Simulation summary

r²SCAN gives palladium(II) selenate (space group C2/c) a bulk elastic modulus of 22 GPa.
r²SCAN gives Cu2FeSiS4 (space group Pmn21) a bulk elastic modulus of 85 GPa.
r²SCAN predicts that Mo6 O17 Tl1 (space group P-3m1) has a bulk elastic modulus of 66 GPa.
r²SCAN gives Al2 Ca3 Sb4 (space group Pnnm) a bulk elastic modulus of 42 GPa.
r²SCAN gives B4 Fe1 Sc1 (space group Pbam) a bulk elastic modulus of 241 GPa.
r2SCAN+rVV10 gives Ag1 As1 S1 (space group Pnma) a bulk elastic modulus of 57 GPa.
r2SCAN+rVV10 gives ScInSe3 (space group Cmc21) a bulk elastic modulus of 34 GPa.
r2SCAN+rVV10 predicts that Al2 Pd5 Zn1 (space group Pbam) has a bulk elastic modulus of 181 GPa.
GGA-PBEsol predicts that Al1 Hf4 N3 (space group P63/mmc) has a bulk elastic modulus of 206 GPa.
r2SCAN+U predicts that BaCu4TiO(PO4)4 (space group P4212) has a bulk elastic modulus of 81 GPa.
r²SCAN predicts that O4 Sn1 Ti1 (space group Cmm2) has a bulk elastic modulus of 192 GPa.
r²SCAN gives pyrite-type copper disulphide a bulk elastic modulus of 87 GPa. As measured, CuS2 (Pa-3) has a bulk modulus of 98.8 GPa (powder, X-ray diffraction to 7 GPa).
r²SCAN gives ordered Zr0.25Ti0.75 (space group P63/mmc) a bulk elastic modulus of 109 GPa.
r2SCAN+rVV10 gives Ag1 Al5 S8 (space group F-43m) a bulk elastic modulus of 94 GPa.
r²SCAN gives Al2 F9 In1 (space group P321) a bulk elastic modulus of 27 GPa.
r²SCAN gives F6 Li2 Mn1 Zn1 (space group R3) a bulk elastic modulus of 72 GPa.
r²SCAN predicts that Ag1 Al2 Y1 (space group Cmcm) has a bulk elastic modulus of 88 GPa.
r²SCAN gives InGa2AlO6 (space group Cm) a bulk elastic modulus of 168 GPa.
r2SCAN+rVV10 predicts that rubidium difluoroiodate (space group Pca21) has a bulk elastic modulus of 26 GPa.
r²SCAN predicts that Ge1 Te1 Zr2 (space group P63/mmc) has a bulk elastic modulus of 86 GPa.
r2SCAN+rVV10 gives Ag2 Cd1 S1 Si1 Te3 (space group Cm) a bulk elastic modulus of 47 GPa.
r²SCAN gives Ca1 O3 (space group Aea2) a bulk elastic modulus of 81 GPa.
r²SCAN predicts that Cu1 Hf1 Ir1 (space group Cmcm) has a bulk elastic modulus of 196 GPa.
r²SCAN predicts that Ag1 As2 In3 Se2 (space group P-4m2) has a bulk elastic modulus of 53 GPa.
r2SCAN+U gives F6 Ni3 O6 Sb4 (space group I-43m) a bulk elastic modulus of 84 GPa.
r2SCAN+U predicts that Ni1 O4 V1 (space group C2/c) has a bulk elastic modulus of 92 GPa.
r2SCAN+rVV10 predicts that Pb1 Te4 Y2 (space group P2/m) has a bulk elastic modulus of 38 GPa.
r²SCAN gives N1 Ta2 Zr1 (space group P4/nmm) a bulk elastic modulus of 216 GPa.
r²SCAN predicts that Mg3FeAl3Ge2 (space group P-62m) has a bulk elastic modulus of 76 GPa.
r²SCAN predicts that clinopyroxene CaZnGe2O6 has a bulk elastic modulus of 108 GPa.
r²SCAN gives Sc2HfN3 (space group I4/mmm) a bulk elastic modulus of 238 GPa.
r2SCAN+rVV10 gives PrVO4 (space group I41/amd) a bulk elastic modulus of 129 GPa.